DFT results

Calculations on ZrNbW2N4 (P-6m2) with rMS-RPBEl yield a computed band gap of 0.00 eV.
Calculations on the (010) face of α-PbO2 (Pbcn) (8.9 Å thick) with HSE12s (remark: doubtful: it includes the strain energy of another functional's geometry) yield a surface energy of 1.03 J/m2.
Calculations on silicon-site tungsten in wurtz-stannite MgCu2SiSe4 (doped with 25% tungsten) with DFT-PBEsol (remark: doubtful) yield a computed widest gap near the Fermi level of 0.437 eV.
With DFT-r2SCAN, we obtain for a neutral oxygen vacancy in TiVO3 (titanium vanadium oxide) (R3c) (40-atom host supercell, chemical potentials taken from the elemental phases) (remark: doubtful) a formation energy of 6.15 eV.
With HISS, we obtain for the (110) surface of CrPd4 (I4/m) (8.6 Å film) (remark: not the ground state) a work function of 4.88 eV.
With PET-OMat-S (machine-learned potential), we obtain for TiCr2Te2S4 (Cm) (remark: doubtful: it includes the strain energy of another functional's geometry) an energy of mixing from TiCr2Te6 and TiCr2S6 in the C2/m structure of -40.11 meV/atom.
Calculations on tellurium-site selenium in hexagonal MoTe2 (doped with 25% selenium) with RS-DDH yield a computed widest gap near the Fermi level of 0.899 eV and a computed gap between filled and empty levels of 0.899 eV. When undoped MoTe2 (2H, P63/mmc) is measured, the band gap is 0.86 eV (300 K, near-infrared transmission in diamond anvil cell).
With vdW-DF3-opt1, we obtain for ruthenium-site magnesium in B2 TiRu (Pm-3m) (1 out of 16) a density of states within about 0.4 eV of the Fermi level of 0.371 states/eV per atom.